Calculated properties

crystal; space group; case; theory; remark; result; experiment
LiPdV₂; No. 123; -; r2SCAN meta-GGA; -; "density ρ 6.796 g/cm^3; average nearest-neighbor distance 2.437 Å; lattice constant a 3.446 Å; cell parameter along the c axis 4.428 Å; Li-site bond length averaged over the 12 nearest neighbours 2.683 Å"; -
PtIn₂; No. 140; -; r2SCAN meta-GGA; -; "density ρ 11.47 g/cm^3; average nearest-neighbor distance 2.833 Å; lattice constant a 6.648 Å; cell parameter along the c axis 5.565 Å; Pt-site bond length averaged over the 10 nearest neighbours 2.843 Å"; PtIn2 (damiaoite, Fm-3m): density = 10.94 g/cm³
Be₂Cu₂Ca₃P₄; No. 164; -; DFT (PBEsol); -; "density ρ 3.423 g/cm^3; average nearest-neighbor distance 2.421 Å; lattice constant a 3.896 Å; cell parameter along the c axis 14.36 Å; Be-site bond length averaged over the 4 nearest neighbours 2.298 Å"; -
Ni₆Pt₅PdCo₂Mn₂; No. 42; -; r2SCAN meta-GGA; -; "density ρ 13.30 g/cm^3; average nearest-neighbor distance 2.565 Å; lattice constant a 7.306 Å; cell parameter along the b axis 7.521 Å; cell parameter along the c axis 15.11 Å; Co-site bond length averaged over the 12 nearest neighbours 2.586 Å"; -
Mn₂SrO₈; No. 164; -; r²SCAN+D3(BJ); -; "density ρ 3.227 g/cm^3; average nearest-neighbor distance 1.670 Å; lattice constant a 6.231 Å; cell parameter along the c axis 4.981 Å; Sr-site bond length averaged over the 6 nearest neighbours 2.487 Å"; -
CrSrS₂; No. 129; -; DFT (PBEsol); -; "density ρ 3.930 g/cm^3; average nearest-neighbor distance 2.481 Å; lattice constant a 4.441 Å; cell parameter along the c axis 8.731 Å; Sr-site bond length averaged over the 14 nearest neighbours 3.424 Å"; -
PtMn₇; No. 123; -; DFT (PBEsol); "not the ground state; doubtful"; "density ρ 10.54 g/cm^3; average nearest-neighbor distance 2.473 Å; lattice constant a 3.600 Å; cell parameter along the c axis 7.050 Å; average first-shell bond length around the Mn site 2.610 Å"; -
MgBi2O6; P-31m; -; HSE06 hybrid DFT; -; "density ρ 7.742 g/cm^3; average nearest-neighbor distance 2.107 Å; lattice constant a 5.418 Å; cell parameter along the c axis 4.541 Å; Bi-site bond length averaged over the 6 nearest neighbours 2.097 Å"; -
SnGeGa₄Se₈; No. 160; -; DFT (PBEsol); -; "density ρ 5.479 g/cm^3; average nearest-neighbor distance 2.555 Å; lattice constant a 7.699 Å; cell parameter along the c axis 19.52 Å; average first-shell bond length around the Ga site 2.611 Å"; -
ordered InSe₁.₂₅S₀.₇₅; No. 8; Cm order with 52% unlike pairs; HSE06+D3; -; "density ρ 5.236 g/cm^3; average nearest-neighbor distance 2.464 Å; lattice constant a 22.39 Å; cell parameter along the b axis 3.839 Å; cell parameter along the c axis 7.162 Å; conventional unit cell angle β 101.8 °"; -
InCoRe; No. 107; -; DFT (PBEsol); -; "density ρ 13.60 g/cm^3; average nearest-neighbor distance 2.569 Å; lattice constant a 2.801 Å; cell parameter along the c axis 11.20 Å; Re-site bond length averaged over the 4 nearest neighbours 2.466 Å"; -
AlLaSe₂; No. 8; -; DFT (PBEsol); -; "density ρ 5.617 g/cm^3; average nearest-neighbor distance 2.632 Å; lattice constant a 8.262 Å; cell parameter along the b axis 8.418 Å; cell parameter along the c axis 5.884 Å; conventional unit cell angle β 110.7 °"; -
Ge₄Sn₂S₃Te₃; No. 156; -; r2SCAN meta-GGA; -; "density ρ 5.368 g/cm^3; average nearest-neighbor distance 2.741 Å; lattice constant a 4.070 Å; cell parameter along the c axis 21.71 Å; Ge-site bond length averaged over the 6 nearest neighbours 2.910 Å"; -
Fe4IrPd3; P4/mmm; -; r2SCAN meta-GGA; -; "density ρ 11.12 g/cm^3; average nearest-neighbor distance 2.654 Å; lattice constant a 2.742 Å; cell parameter along the c axis 14.59 Å; Ir-site bond length averaged over the 12 nearest neighbours 2.661 Å"; -
PdCo₄; No. 166; -; DFT (PBEsol); -; "density ρ 9.941 g/cm^3; average nearest-neighbor distance 2.441 Å; lattice constant a 2.542 Å; cell parameter along the c axis 30.63 Å; Pd-site bond length averaged over the 12 nearest neighbours 2.589 Å"; -
Ge₂Cd₂STe₃; No. 123; -; r2SCAN meta-GGA; -; "density ρ 6.316 g/cm^3; average nearest-neighbor distance 2.776 Å; lattice constant a 4.192 Å; cell parameter along the c axis 11.74 Å; Cd-site bond length averaged over the 6 nearest neighbours 2.955 Å"; -
Au₃V; No. 139; -; r2SCAN meta-GGA; not the ground state; "density ρ 15.73 g/cm^3; average nearest-neighbor distance 2.864 Å; lattice constant a 4.134 Å; cell parameter along the c axis 7.927 Å; Au-site bond length averaged over the 12 nearest neighbours 2.883 Å"; -
BaLaFeRuO6; P-42c; -; r2SCAN meta-GGA; -; "density ρ 6.976 g/cm^3; average nearest-neighbor distance 2.115 Å; lattice constant a 5.627 Å; cell parameter along the c axis 7.957 Å"; -
LaMg₄Ge₃; No. 123; -; r2SCAN meta-GGA; -; "density ρ 4.289 g/cm^3; average nearest-neighbor distance 2.750 Å; lattice constant a 4.481 Å; cell parameter along the c axis 8.754 Å; average first-shell bond length around the Ge site 2.691 Å"; -
BiAuSr; No. 194; -; r2SCAN meta-GGA; -; "density ρ 9.102 g/cm^3; average nearest-neighbor distance 3.056 Å; lattice constant a 4.851 Å; cell parameter along the c axis 8.836 Å; Sr-site bond length averaged over the 12 nearest neighbours 3.567 Å"; a = 4.795, c = 8.677 Å (diffraction)
Be2SnSiPAs3; P1; -; HSE06 hybrid DFT; -; "density ρ 4.415 g/cm^3; average nearest-neighbor distance 2.259 Å; lattice constant a 5.404 Å; cell parameter along the b axis 5.405 Å; cell parameter along the c axis 6.622 Å; Si-site bond length averaged over the 4 nearest neighbours 2.349 Å"; -
Pd₂PtCo; No. 47; -; DFT (PBEsol); -; "density ρ 13.99 g/cm^3; average nearest-neighbor distance 2.637 Å; lattice constant a 2.693 Å; cell parameter along the b axis 3.804 Å; cell parameter along the c axis 5.408 Å; shortest Pt nearest-neighbor distance 2.693 Å"; -
PtTi₃; No. 221; -; DFT (PBEsol); -; "density ρ 8.950 g/cm^3; average nearest-neighbor distance 2.811 Å; lattice constant a 3.976 Å; Ti-site bond length averaged over the 12 nearest neighbours 2.811 Å"; -
MnPd₆Fe; No. 123; -; DFT (PBEsol); -; "density ρ 11.01 g/cm^3; average nearest-neighbor distance 2.699 Å; lattice constant a 3.836 Å; cell parameter along the c axis 7.680 Å; Mn-site bond length averaged over the 12 nearest neighbours 2.727 Å"; -